DFT results

| Crystal | Symmetry | System | Method | Remark | Result | observed |
|---|---|---|---|---|---|---|
| YPb₂ | P2₁/m | - | r2SCAN | - | volume 28.5 Å³/atom | YPb2 (Cmcm): volume 27.77 Å³/atom (diffraction) |
| Ti₄ZnInN₂ | P-6m2 | - | rMS-RPBEl | doubtful: it includes the strain energy of another functional's geometry | formation energy -1.01 eV/atom | - |
| AgCuSn | Pmc21 | - | r2SCAN+D3(BJ) | doubtful: it includes the strain energy of another functional's geometry | formation energy 0.20 eV/atom | - |
| Sc₂ZnIn | P4/mmm | sheared by +4.5% between the [100] and [001] axes | LDA | - | density of states within about 0.2 eV of the Fermi level 0.764 states/eV per atom; mean Fermi velocity 2.659 10⁵ m/s; energy relative to the unstrained cell 9.611 meV/atom; shear stress 3.561 GPa | - |
| CdHg4S3Te2 | R3m | - | HSE06 | - | volume 29.5 Å³/atom | - |
| Zr₂ZnAl₃ | R-3m | - | GAM | - | volume 17.2 Å³/atom | - |
| MgCoGe | P4/nmm | -0.75% biaxial strain parallel to (001) | optPBE-vdW | without LO-TO splitting | highest zone-center phonon 288 cm-1 | - |
| black orthorhombic cesium lead triiodide | - | -0.8% uniaxial strain parallel to [100] | AM05 | - | calculated smallest direct gap 2.536 eV | - |
| BaSr₂SnO | P4/mmm | - | PBEsol | - | formation energy -1.53 eV/atom | - |
| BeCu2Cl4 | I-42m | at 16 GPa | PBEsol | - | volume 15.0 Å³/atom | - |
| H₂CdO₂ | Cm | +2% biaxial strain parallel to (001) | BEEF-vdW | - | calculated smallest direct gap 1.977 eV | - |
| KInGe₂O₆ | C2/c | - | PBEsol | - | static dielectric constant 8.7 | - |
| KTlCu₂BrCl₃ | P1 | - | r2SCAN | - | formation energy -1.10 eV/atom | - |
| LaYSc₂Sb₂ | Imma | - | rev-vdW-DF2 | - | calculated band gap 0.00 eV | - |
| NiAu₃ | P4/mmm | -3% biaxial strain parallel to (001) | EAM (force field) | - | energy relative to the unstrained cell 8.530 meV/atom; mean in-plane stress, positive in tension -3.252 GPa | - |
| Li₂Mg | Cmcm | - | PBEsol | without LO-TO splitting | highest zone-center phonon 325 cm-1 | - |
| Hf₄Sn₂Bi₃Sb₃ | Fmm2 | - | HSE03 | - | density of states within about 0.4 eV of the Fermi level 0.325 states/eV per atom; energy of mixing from Hf2SnSb3 and Hf2SnBi3 in the P-4m2 structure 28.43 meV/atom | - |
| ZrIrGe | P-62m | - | r2SCAN | - | formation energy -0.96 eV/atom | - |
| MgRhCu2 | I4/mmm | - | HSE06 | - | lowest optical phonon at the zone centre (negative if imaginary) 155.2 cm⁻¹ | - |
| CsBrF₂ | Pnnm | - | r2SCAN | - | lowest optical phonon at the zone centre (negative if imaginary) 25.14 cm⁻¹; mean electronic relative permittivity 2.275; long-wavelength refractive index (mean over directions) 1.508 | - |
| Lu2O3 | Pnma | - | B3LYP+SOC | - | calculated band gap 4.78 eV | Lu2O3 (Ia-3): band gap 5.5 eV |
| zirconium molybdate | C2/m | sheared by +3.38% between the [100] and [010] axes | r2SCAN+D3(BJ) | - | lowest optical phonon at the zone centre (negative if imaginary) 70.50 cm⁻¹ | - |
| FrCsTiCl6 | F-43m | - | PBEsol | - | formation energy -1.92 eV/atom | - |
| Sr3PbSe4 | P4/mmm | - | r2SCAN | - | hole mass (harmonic mean over directions) 0.239 m_e | - |